Co2NiIn (I4/mmm, No. 139) was studied in DFT-PBE, where its total magnetic moment per atom equals 0.82 μB/atom.
Within SevenNet-l3i5 (machine-learned potential), MnRhGe (P-62m, No. 189) (-1% [1-100] uniaxial strain) is found to have an atomic volume of 14.9 Å^3/atom. Experimentally, unstrained MnRhGe (Ima2) has a volume of 14.71 Å³/atom (diffraction).
Sc2AlN3 (Imm2, No. 44) was studied in DFT-PBEsol (remark: without LO-TO splitting), where its maximum zone-center phonon frequency (no LO-TO splitting) equals 638 cm⁻¹.
cubic SrTiO3 (Pm-3m) (+2% biaxial strain in the (001) plane, other dimensions held) was studied in DFT-PBEsol, where its calculated lowest direct bandgap equals 2.134 eV. In experiments on unstrained SrTiO3 (Pm-3m), the smallest direct gap is 3.85 eV (spectroscopic ellipsometry at room temperature).